Calculated properties

Within BEEF-vdW against the same mixture, Ti₂Ta₃C₃N₂ (I4/mmm) (compare: mixture) is found to have a BEEF-vdW energy relative to the mixture of competing phases of 34 meV per atom.
Within r²SCAN, Be₃BN₃ (P6₃/m) is found to have a cell volume per atom of 8.1 A^3/atom.
K₂CdPb (Cmcm) was studied in r²SCAN, where its theoretical direct gap E_g^dir equals 0.35 eV.
Within r²SCAN+U, MnFeNbO6 (Pna21) is found to have a formation energy from the elements of -2.18 eV per atom.
MnTcO₃ (R3c) was studied in r²SCAN+U fit to orders, Monte Carlo, where its antiferromagnetic ordering temperature T_N by total-energy mapping equals 444 K.
B1 CdSe was studied in GGA-PBEsol, where its net magnetization equals 0.00 μ_B/atom.
Within r²SCAN fit to orders, mean field, EuSO₄ (I4₁/a) (transition: Curie) is found to have a Curie temperature T_C in the mean-field approximation (energy-mapping method) of 15 K.
Rb3BeCl5 (Fm-3m) was studied in r²SCAN+rVV10, where its calculated density equals 2.47 g/cc, its ΔE vs. competing phases equals 80 meV per atom and its cohesive energy (E_coh) equals 3.53 eV per atom.
Within GGA-PBEsol, Hf₂Re₃Ir (P6₃/mmc) is found to have a cell volume per atom of 16.7 A^3/atom.
Within r²SCAN+rVV10, GdVO₄ (I4₁/amd) is found to have a calculated density of 5.53 g/cc, a ΔE vs. competing phases of -211 meV per atom and a cohesive energy (E_coh) of 6.73 eV per atom. As measured, it has a density of 5.48 g/cm³ (zircon, single crystal).
TlSbF6 (C2) was studied in HSE, where its theoretical direct gap E_g^dir equals 5.68 eV.
Within r²SCAN, GaTaO₄ (I4₁md) is found to have a net magnetization of 0.00 μ_B/atom.
Within HSE, Lu₂Ti₂O₅Se₂ (I4/mmm) is found to have a cell volume per atom of 15.4 A^3/atom.
BaY₂PtO₅ (P4/mbm) was studied in HSE, where its theoretical direct gap E_g^dir equals 4.09 eV.
Within r²SCAN, Mn₃RhN antiperovskite is found to have a net magnetization of 0.00 μ_B/atom.
EuHCl (P4/nmm) was studied in r²SCAN+U, with Eu²⁺ and U = 5 eV, where its energy position of the first unoccupied 4f state from r²SCAN+U equals 11.8 eV and its highest filled 4f level in r2SCAN+U equals 1.5 eV.
BaBi₃ (P6₃/mmc) was studied in r²SCAN, where its net magnetization equals 0.00 μ_B/atom.
Within r²SCAN, trigonal Rb₂GeF₆ is found to have a formation energy from the elements of -3.00 eV per atom.
Within r²SCAN, YbBi₂O₄Cl (P4/mmm) is found to have a formation energy from the elements of -2.10 eV per atom.
Within r²SCAN, Cs₂Co₂Sn₃O₁₀ (C2/m) is found to have a calculated density of 6.64 g/cc, a ΔE vs. competing phases of 73 meV per atom and a cohesive energy (E_coh) of 4.49 eV per atom.
CsPbAlTe₃ (Cmcm) was studied in r²SCAN, where its formation energy from the elements equals -0.81 eV per atom.
TaIrSi (Pnma) was studied in r²SCAN, where its K_0 equals 279 GPa.
MgSO₄·H₂O (C2/c) was studied in HSE, where its cell volume per atom equals 10.1 A^3/atom. As measured, it has a volume of 9.85 Å³/atom (193 K, diffraction).
Within r²SCAN, fluorite-type CoSi2 (Fm-3m) is found to have a cell volume per atom of 12.5 A^3/atom. Measurements on it find a volume of 12.87 Å³/atom (diffraction).
KTl₂CrF₆ (Fm3̄m) was studied in r²SCAN+U, where its maximum atomic magnetic moment μ_max equals 2.40 μB, its spontaneous magnetization equals 0.21 T and its energy change from FM to the most stable non-FM ordering equals 0.0 meV per magnetic atom.
Within r²SCAN+U, ZnAlCrO₄ (Imma) is found to have a cell volume per atom of 9.9 A^3/atom.
beta-Na₃AlF₆ (Fm3̄m) was studied in GGA-PBE, where its formation energy from the elements equals -3.06 eV per atom. As measured, Na3AlF6 (P21/c) has a formation enthalpy of -3305.4 kJ/mol, or -3.4258 eV/atom (298 K).
Ni₂ScSbO₆ (R3) was studied in r²SCAN+rVV10, where its calculated density equals 5.89 g/cc, its ΔE vs. competing phases equals 1 meV per atom and its cohesive energy (E_coh) equals 5.45 eV per atom.
Cs2Hf4O9 (C2/m) (compare: mixture) was studied in LDA against the same mixture, where its E(compound) − E(competing-phase mixture) in DFT-LDA equals 47 meV per atom.
LaThPN₄ (Pm) was studied in r²SCAN+rVV10, where its calculated density equals 7.62 g/cc and its cohesive energy (E_coh) equals 6.31 eV per atom.
Within r²SCANh, NaNO₂ (Imm2) is found to have a theoretical energy band gap of 3.93 eV. Experiment gives it an optical gap of 3.14 eV (293 K).
Within r²SCAN, Hf₂Zr₄BeGa₃ (Amm2) is found to have a cell volume per atom of 19.2 A^3/atom.